DFT results

AuTeI (P2₁/c, #14)
functional: DFT (PBEsol)
cell volume per atom: 32.8 Å³/atom
measured: volume 32.36 Å³/atom (diffraction)

In₂AlSb₃ (Pm, #6)
functional: r2SCAN meta-GGA
cell volume per atom: 33.2 Å³/atom